Simulation summary

Crystal, Symmetry, System, Functional, Remark, Result, measured
BeHg3Se2Te2, "R3m, No. 160", -, HSE12, doubtful, calculated energy gap 0.31 eV, -
cubic Na3Sb, Fm-3m, +0.5% uniaxial strain along [001], vdW-DF3-opt1, -, average volume per atom 25.6 Å3/atom, unstrained Na3Sb (P63/mmc): volume 29.48 Å³/atom (diffraction)
CdKAs, "P4/nmm, No. 129", -, SevenNet-0 (machine-learned potential), -, average volume per atom 28.8 Å3/atom, -
OsRbCsO2F4, "Cm, No. 8", +1.5% (001) biaxial strain, GGA-PBEsol, doubtful, direction-averaged optical dielectric constant 2.679; orientationally averaged refractive index in the long-wavelength limit 1.637, -